First-principles data

Crystal	Space group	Case	observed	Functional	Result
SrCdO2	R-3m	-	-	hybrid DFT (HSE06)	computed direct gap E_g^dir 3.63 eV
rhombohedral Pt2 Te2 Zn1	No. 166	-	-	r2SCAN+rVV10	theoretical density 11.55 g/cm^3; decomposition energy ΔE_d (compound minus competing phases) 206 meV atom⁻¹; atomization energy per atom 4.09 eV per atom; electronic DOS g(E_F) 0.52 per eV per atom
monoclinic S2 Sb5 Se5	No. 12	-	-	r2SCAN+rVV10	total magnetic moment per atom 0.00 μB/atom
cubic S1 Tm1	No. 225	-	-	DFT (r2SCAN)	root mean square Fermi velocity 9.86 10⁵ m/s; middle plasma frequency divided by the lowest 1.0
rhombohedral Cl2 Cs1 F1	No. 160	-	-	DFT (r2SCAN)	atomic volume 27.9 Å^3/atom
tetragonal Be1 P2 Sn1	No. 115	-	-	DFT (r2SCAN)	atomic volume 20.1 Å^3/atom
hexagonal Cu3 Hf2 Li1 O6	No. 193	-	-	r2SCAN+U	atomic volume 12.8 Å^3/atom
rutile HfO2	-	-	HfO2 (PbCl2 type, Pnma): bulk modulus 340 GPa	r2SCAN, Reuss's bound at 300 K	r2SCAN Reuss-averaged bulk modulus at 300 K 219.1 GPa
CuZn2GaTe4	I-42m	(101) surface	-	DFT (r2SCAN)	γ_surf 0.44 J m-2
monoclinic Al1 O5 Ti1 Y1	No. 15	-	-	DD-RSH-CAM with spin-orbit coupling	computed DD-RSH-CAM minimum direct gap minus fundamental gap 0.16 eV
BeMoO4	I-4	-	-	DFT (r2SCAN)	high-frequency dielectric constant ε_∞ (r2SCAN) 2.52
chalcopyrite AgInTe2	-	-	band gap 0.96 eV	DFT (r2SCAN)	computed band gap 0.54 eV